FeGaO3 in R32
functional: DFT (PBEsol)
V/N: 9.8 Å^3/atom

BaSr₃Si₄N₈ in #8, (001)-plane biaxial strain: +3%
functional: GLLB-SC
calculated lowest direct band-gap energy E_dir: 5.131 eV

BiTiO₃ in #160
functional: DFT (PBEsol)
V/N: 12.3 Å^3/atom

Zn₆S₂Se₃Te in #156
functional: DFT (PBEsol)
min. optical phonon freq. at Γ (imag. as negative): 34.43 cm⁻¹

B2 ruthenium aluminide
functional: DFT (PBEsol)
V/N: 13.2 Å^3/atom
measured: volume 13.39 Å³/atom (diffraction)

Mo₄S₃Se₅ in #156, P3m1-ordered, unlike-pair fraction 25%
functional: DFT-LDA
calculated lowest direct band-gap energy E_dir: 0.546 eV

TaSbO₅ in #107, pressure: 20 GPa
functional: DFT (PBEsol)
V/N: 15.5 Å^3/atom

FeCuO₄ in #38
functional: DFT-LDA
formation enthalpy: -0.90 eV atom⁻¹